Crystal  Symmetry  System  experiment  Method  Remark  Highest optical phonon frequency at Γ [1/cm]
ordered In₀.₅Ga₀.₅Se  -  two-dimensional (2D) nanosheet, +2.25% equibiaxial in-plane strain  -  MACE-MPA-0 (machine-learned potential)  without LO-TO splitting  240
orthorhombic SiHfS₄  Cmmm  -  -  PET-OMAD-S (machine-learned potential)  without LO-TO splitting  463
tetragonal BaO  P4/nmm  -  BaO (Fm-3m): highest zone-centre phonon = 146 cm⁻¹ (infrared TO mode)  LDA  without LO-TO splitting  309
BaTe2  I4/mcm  -  -  PET-OMAD-S (machine-learned potential)  without LO-TO splitting  171
GeSe  -  two-dimensional (2D) nanosheet, +1% equibiaxial in-plane strain  -  PW91  without LO-TO splitting  225
tetragonal K₂Ca₂AsBi  P4mm  -  -  LAK  without LO-TO splitting  229
cubic AlCoMnNb  F4̄3m  -  -  MACE-MPA-0 (machine-learned potential)  without LO-TO splitting  322
TlI  -  sheet, +1% biaxial strain in its plane  -  LDA  without LO-TO splitting  95
monoclinic NiIr₂HfSi₄  Pm  -  -  PET-OMat-S (machine-learned potential)  without LO-TO splitting  390
orthorhombic TiHfPb₂O₆  Pmm2  -  -  SevenNet-0 (machine-learned potential)  without LO-TO splitting  685
tetragonal ordered Sc₀.₅In₀.₅N  P4/mmm  under uniaxial strain of +3% in the [001] direction  -  PBE  without LO-TO splitting  452
delta-AuSn  P63/mmc  -4.5% biaxial strain in the (11-20) plane  -  PET-MAD-S 1.6 (machine-learned potential)  without LO-TO splitting  204